{"compound": "tetragonal C3TaZr2", "space_group": "I4/mmm", "method": "anisotropic Eliashberg theory in r2SCAN", "superconducting transition temperature from anisotropic Eliashberg theory with the r2SCAN functional [K]": 5.3}
{"compound": "orthorhombic Ga3Li2Ni7", "space_group": "Fmmm", "method": "anisotropic Eliashberg theory in r2SCAN", "superconducting transition temperature from anisotropic Eliashberg theory with the r2SCAN functional [K]": 0.0}
{"compound": "monoclinic Ba2CaGe2N2", "space_group": "P21/m", "method": "anisotropic Eliashberg theory in r2SCAN", "superconducting transition temperature from anisotropic Eliashberg theory with the r2SCAN functional [K]": 0.0}
{"compound": "cubic ordered Sr0.5Ca0.5Al2", "space_group": "F-43m", "method": "anisotropic Eliashberg theory in r2SCAN", "superconducting transition temperature from anisotropic Eliashberg theory with the r2SCAN functional [K]": 0.4}
{"compound": "triclinic Cu2SeTe2", "space_group": "P-1", "method": "anisotropic Eliashberg theory in r2SCAN", "superconducting transition temperature from anisotropic Eliashberg theory with the r2SCAN functional [K]": 0.6}
{"compound": "tetragonal V3W5", "space_group": "P4/mmm", "method": "anisotropic Eliashberg theory in r2SCAN", "superconducting transition temperature from anisotropic Eliashberg theory with the r2SCAN functional [K]": 0.0}
{"compound": "HfZrO", "space_group": "Pmn21", "method": "anisotropic Eliashberg theory in r2SCAN", "superconducting transition temperature from anisotropic Eliashberg theory with the r2SCAN functional [K]": 0.0}
{"compound": "cubic Al4CaMg", "space_group": "F-43m", "method": "anisotropic Eliashberg theory in r2SCAN", "superconducting transition temperature from anisotropic Eliashberg theory with the r2SCAN functional [K]": 1.9}
{"compound": "orthorhombic ErZn2", "space_group": "Imma", "method": "anisotropic Eliashberg theory in r2SCAN", "superconducting transition temperature from anisotropic Eliashberg theory with the r2SCAN functional [K]": 0.4}
{"compound": "monoclinic C2N3Zr8", "space_group": "C2/m", "method": "anisotropic Eliashberg theory in r2SCAN", "superconducting transition temperature from anisotropic Eliashberg theory with the r2SCAN functional [K]": 1.4}
{"compound": "hexagonal N2SnY3", "space_group": "P63/mmc", "method": "anisotropic Eliashberg theory in r2SCAN", "superconducting transition temperature from anisotropic Eliashberg theory with the r2SCAN functional [K]": 0.1}
{"compound": "rhombohedral Al9Ca5", "space_group": "R-3m", "method": "anisotropic Eliashberg theory in r2SCAN", "superconducting transition temperature from anisotropic Eliashberg theory with the r2SCAN functional [K]": 0.0}
{"compound": "orthorhombic BiSc2Te", "space_group": "Pbcm", "method": "anisotropic Eliashberg theory in r2SCAN", "superconducting transition temperature from anisotropic Eliashberg theory with the r2SCAN functional [K]": 0.0}
{"compound": "cubic Cu4HgTb", "space_group": "F-43m", "method": "anisotropic Eliashberg theory in r2SCAN", "superconducting transition temperature from anisotropic Eliashberg theory with the r2SCAN functional [K]": 0.0}
{"compound": "orthorhombic GaGeTi", "space_group": "Cmcm", "method": "anisotropic Eliashberg theory in r2SCAN", "superconducting transition temperature from anisotropic Eliashberg theory with the r2SCAN functional [K]": 0.6}
{"compound": "monoclinic NNi2Sc6", "space_group": "P21/c", "method": "anisotropic Eliashberg theory in r2SCAN", "superconducting transition temperature from anisotropic Eliashberg theory with the r2SCAN functional [K]": 8.1}
{"compound": "TiIrGe", "space_group": "Pnma", "method": "anisotropic Eliashberg theory in r2SCAN", "superconducting transition temperature from anisotropic Eliashberg theory with the r2SCAN functional [K]": 8.8, "measured": "superconducting temperature = 2.24 K (roughly, by resistivity, susceptibility and heat capacity, on a polycrystal)"}
{"compound": "hexagonal AlNTi2", "space_group": "P63/mmc", "method": "anisotropic Eliashberg theory in r2SCAN", "superconducting transition temperature from anisotropic Eliashberg theory with the r2SCAN functional [K]": 0.0}
{"compound": "monoclinic C2N3Sc8", "space_group": "C2/m", "method": "anisotropic Eliashberg theory in r2SCAN", "superconducting transition temperature from anisotropic Eliashberg theory with the r2SCAN functional [K]": 0.0}
{"compound": "tetragonal Ge2LaPdRh", "space_group": "P4/nmm", "method": "anisotropic Eliashberg theory in r2SCAN", "superconducting transition temperature from anisotropic Eliashberg theory with the r2SCAN functional [K]": 3.8}
{"compound": "trigonal Cl3Ge2Pr4", "space_group": "P-3m1", "method": "anisotropic Eliashberg theory in r2SCAN", "superconducting transition temperature from anisotropic Eliashberg theory with the r2SCAN functional [K]": 0.2}
{"compound": "orthorhombic Hf3MgO", "space_group": "Cmcm", "method": "anisotropic Eliashberg theory in r2SCAN", "superconducting transition temperature from anisotropic Eliashberg theory with the r2SCAN functional [K]": 0.3}
{"compound": "monoclinic Er2S6Sc3", "space_group": "C2/m", "method": "anisotropic Eliashberg theory in r2SCAN", "superconducting transition temperature from anisotropic Eliashberg theory with the r2SCAN functional [K]": 0.4}
{"compound": "monoclinic AsSc6Se5", "space_group": "C2/m", "method": "anisotropic Eliashberg theory in r2SCAN", "superconducting transition temperature from anisotropic Eliashberg theory with the r2SCAN functional [K]": 0.5}